First-principles data

formula & symmetry & system & method & remark & result & lab value \\
\hline
α-germanium monotelluride & - & [0001] axis strained uniaxially by +1.2% & PET-MAD-S 1.6 (machine-learned potential) & without LO-TO splitting & highest phonon wavenumber at q = 0 (without LO–TO splitting) 150 cm⁻¹ & unstrained GeTe (rhombohedral ferroelectric, R3m): highest zone-centre phonon 127 cm⁻¹ (Raman scattering) \\
LaYAlGaO6 & #146 & -3% biaxial strain parallel to (0001) & GGA-PBE & - & length of lattice vector a 5.293 Å; c 13.49 Å; crystal density 6.401 g cm⁻³; mean nearest-neighbor separation 1.980 Å; min. La–1NN distance 2.359 Å; longest La bond length in the first coordination shell 2.359 Å & - \\
MgCdGeSiO6 & R3 & - & GGA-PBEsol & - & CBM effective mass 0.30 mₑ & - \\
L12 Fe3Pd & Pm-3m & spins ferromagnetic & GGA-PBEsol & - & magnetic moment 2.09 μB/atom & - \\
AgCrZrSe4 & #10 & - & GGA-PBEsol & - & largest local magnetic moment (spin contribution) 2.926 μB & - \\
pyrophanite (manganese(II) titanate) & #148 & -4.5% biaxial strain parallel to (0001) & rigid-ion Morse (force field) & - & mean atomic volume 10.5 Å³ per atom & unstrained MnTiO3 (R-3): volume 10.89 Å³/atom (diffraction) \\
Pb3S2Se & P-3m1 & -1% biaxial strain in the (0001) plane & HSE06 & - & computed direct gap Eg,dir 0.705 eV & - \\
Fe2PdMn & #156 & +2% biaxial strain parallel to (0001) & rVV10 & not the ground state; doubtful & N(E) within ~0.2 eV of EF 1.263 states/eV per atom; mean Fermi speed 2.460 10⁵ m/s; spin polarisation of the electronic states near the Fermi level -24.36 %; largest local magnetic moment (spin contribution) 2.643 μB; strain energy -8.915 meV atom⁻¹; average in-plane stress (σxx + σyy)/2 (tensile > 0) 4.559 GPa & - \\